Simulation summary

bcc lanthanum metal
functional: PBEsol
V/N: 34.7 Å³/atom
measured: La (Fm-3m): volume = 37.03 Å³/atom (diffraction)

Cu3PS4 (copper(I) tetrathiophosphate) (Pmn21)
functional: PBE0
calculated band-gap energy: 2.92 eV

Pt8GeSi7 (Pm), +2.4% biaxial strain in the (001) plane, other dimensions held
functional: vdW-DF-cx
DOS near EF (about ±0.4 eV): 0.280 states/eV per atom

AgLiO (P4/mmm), at 2.5 GPa
functional: r2SCAN
remark: doubtful
minimum optical phonon frequency ω_min at the Γ point (imaginary modes negative): 85.90 cm-1

D022 titanium trialuminide (I4/mmm)
functional: PBEsol
DOS near EF (about ±0.2 eV): 0.431 states/eV per atom
mean Fermi speed: 4.633 10⁵ m/s

LuScO3 (lutetium scandium oxide) (R3m), +3% uniaxial strain along [0001], other dimensions held
functional: PET-OMat-S (machine-learned potential)
minimum optical phonon frequency ω_min at the Γ point (imaginary modes negative): 109.4 cm-1

PbTiO2Te (P4mm)
functional: PBEsol
directionally averaged hole effective mass (harmonic mean): 0.485 m_0

Sn3Ge3Si4 (Imm2)
functional: LAK
V/N: 26.1 Å³/atom

Pt3S2Se4 (P-3m1), +1.5% uniaxial strain along [11-20]
functional: PBE+D3(BJ)
unit cell dimension a: 3.707 Å
unit-cell edge length c: 14.23 Å
ρ_calc: 9.375 g/cm3
⟨dNN⟩: 2.472 Å
shortest Pt–X distance (X in the first shell): 2.432 Å
maximum first-shell Pt–neighbour separation r_max: 2.520 Å

NiSi (Pm-3m), on the lattice of NiAl
functional: PBE
⟨dNN⟩: 2.506 Å
Si-site bond length averaged over the 8 nearest neighbours: 2.506 Å

Sc4InN5 (Immm), +2.4% uniaxial strain along [001]
functional: PET-MAD-S 1.6 (machine-learned potential)
strain energy per atom: 7.035 meV per atom
uniaxial stress σ (positive in tension): 7.943 GPa

K3NaCu4Mo4N8 (I-4m2)
functional: RPBE
DOS near EF (about ±0.4 eV): 0.574 states/eV per atom

Zr2CoRuNi2Si4 (C222)
functional: PBE
heat of formation: -0.80 eV/atom

ZrNCl (zirconium chloronitride), 2D sheet, +2.4% biaxial strain in its plane
functional: HSE06@PBE
electron affinity (EA): 4.33 eV

otavite (CdCO3) (R-3c), +4.5% biaxial strain in the (0001) plane, other dimensions held
functional: PBEsol
conduction-band effective mass: 0.51 m_0

B1 lanthanum monotelluride
functional: WC
V/N: 32.7 Å³/atom
measured: volume = 32.91 Å³/atom (diffraction)

YPt4B (P6/mmm), on the lattice of YNi4B
functional: optB88-vdW
DOS near EF (about ±0.4 eV): 0.283 states/eV per atom

InGa3P4 (R3m), +1.6% biaxial strain in the (11-20) plane
functional: r2SCAN+rVV10
directionally averaged hole effective mass (harmonic mean): 0.257 m_0

NbC (columbium carbide) (P-6m2)
functional: PBE
minimum optical phonon frequency ω_min at the Γ point (imaginary modes negative): 480.8 cm-1

Mg3ZnO4 (Cmmm), -0.8% uniaxial strain along [010]
functional: PET-OMat-S (machine-learned potential)
V/N: 9.8 Å³/atom

LiPd2FeO4 (C2/m), +1% biaxial strain in the (010) plane
functional: PBE
maximum first-shell O–neighbour separation r_max: 2.035 Å
lattice strain perpendicular to the (010) planes: -0.675 %

CuCoAl2 (P4/mmm)
functional: SevenNet-l3i5 (machine-learned potential)
remark: doubtful: it relaxed to a cell whose proportions differ from the given one's by over 8%
heat of formation: -0.47 eV/atom

Al6P2As3Sb (Cm), +0.8% uniaxial strain along [001]
functional: GFN1-xTB (tight binding)
strain energy per atom: 0.524 meV per atom
uniaxial stress σ (positive in tension): 0.945 GPa

CaRuO2S (P4/mmm)
functional: PBEsol
remark: doubtful
maximum local spin moment: 0.357 μ_B